Simulation summary

Ni3InAs [Pbcm] was studied in r2SCAN meta-GGA, where its crystallographic density D_x equals 8.89 g/cm³, its energy relative to competing phases equals 25 meV/atom, its crystal binding energy relative to isolated atoms equals 4.04 eV atom⁻¹ and its D(E_F) equals 0.49 per eV per atom.
Hf23TiO24N16 [Pmm2] was studied in r2SCANh, where its theoretical E_gap with SO coupling equals 3.60 eV, its crystallographic density D_x equals 8.96 g/cm³ and its energy relative to competing phases equals 37 meV/atom.
A (12-32) slab of BaCu6HgIn6O14 [R-3] was studied in r2SCAN meta-GGA, where its specific surface energy equals 0.67 J/m^2.
Lu8Si4O19(O2) [P1] was studied in r2SCAN meta-GGA, where its crystallographic density D_x equals 7.35 g/cm³, its energy relative to competing phases equals 44 meV/atom and its crystal binding energy relative to isolated atoms equals 6.89 eV atom⁻¹.
CsLaCo2Ni2As4 [P-4m2] was studied in r2SCAN meta-GGA, where its site magnetic moment (max.) equals 1.54 Bohr magnetons, its magnetization equals 0.00 T, its abs(P(E_F)) equals 0.00 % and its FM stabilisation energy against the most favourable competing order equals -28 meV per magnetic atom.
Within r2SCAN+rVV10, the (211) surface of PbICl [P4/nmm] is found to have a specific surface energy of 0.29 J/m^2.
Within r2SCAN meta-GGA, Cu4CdZnGe2O8 [P2/c] (remark: no self-trapped carrier was found) is found to have an E_ST(h⁺) of 0.00 eV.
Ca2PbO4 [Pbam] was studied in HSE06 hybrid DFT, where its theoretical E_g (direct) equals 3.01 eV and its theoretical E_gap with SO coupling equals 2.75 eV. In the lab, Ca2PbO4 (Pbam) shows an optical gap of 2.94 eV (from a Tauc plot, at an unstated temperature, by diffuse reflectance, on a powder).
KMnO4 [Pnma] (compare: mixture) was studied in DFT-LDA, where its volume V calculated within the local density approximation (LDA) equals 13.98 A^3/atom and its E_form calculated within the LDA equals -1.739 eV atom⁻¹. Measurements on KMnO4 (Pnma) find a volume of 16.20 Å³/atom (diffraction) and a formation enthalpy of -813.4 kJ/mol, or -1.405 eV/atom (298 K).
Na23Ag(CN2)12 [Cm] was studied in r2SCAN meta-GGA, where its modulus of rigidity equals 22 GPa and its Young's modulus equals 58 GPa.
Within r2SCAN meta-GGA, BaSrC3 [P21/m] is found to have a crystallographic density D_x of 4.57 g/cm³, an energy relative to competing phases of 24 meV/atom and a crystal binding energy relative to isolated atoms of 5.46 eV atom⁻¹.
Within r2SCAN meta-GGA, BaCa7Cu8N8 [I-4m2] is found to have a modulus of rigidity of 47 GPa and a Young's modulus of 122 GPa.
Within r2SCAN meta-GGA, AgMg8Cd7Te16 [Pm] is found to have a volume per atom of 34.3 A^3/atom.
Within r2SCAN meta-GGA, TaNi2Ru [P4/mmm] (partner: Ag(111), face: (1 1 1)) is found to have a work of adhesion W_ad on Ag(111) (r2SCAN) of 2.43 J/m^2.
A (114) slab of V7Mn6Fe2 [I4/mmm] was studied in r2SCAN meta-GGA, where its E_vac − E_F equals 4.14 eV.
CuP15 [P-1] was studied in r2SCAN meta-GGA, where its K_0 equals 20 GPa.
Er2Mg2Ru [I4/mmm] was studied in r2SCAN meta-GGA, where its formation energy per atom equals -0.32 eV atom⁻¹.
Within HSE06 hybrid DFT, Mg2CdS3 [Fdd2] is found to have a magnetic moment of 0.00 μB/atom.
Within r2SCAN meta-GGA, the neutral Pt vacancy in Pt11Ge6 [Imm2] is found to have a change in total supercell magnetisation on introducing a vacancy of 0.00 Bohr magnetons.
Cs2MgTiO4 [Pca21] was studied in r2SCAN+rVV10, where its magnetic moment equals 0.00 μB/atom.
Cs2Cu2MgZnTe4 [C222] was studied in HSEsol, where its volume per atom equals 29.9 A^3/atom.
Within r2SCAN meta-GGA, Na3NiAg2Sn3 [P-62m] is found to have a formation energy per atom of -0.14 eV atom⁻¹.
Ag2CuNbTe4 [P-42m] was studied in r2SCAN meta-GGA, where its volume per atom equals 30.8 A^3/atom.
Within r2SCAN meta-GGA, CsSc9Ir8Pt4Al5Te2 [Pmmm] is found to have a modulus of rigidity of 49 GPa and a Young's modulus of 123 GPa.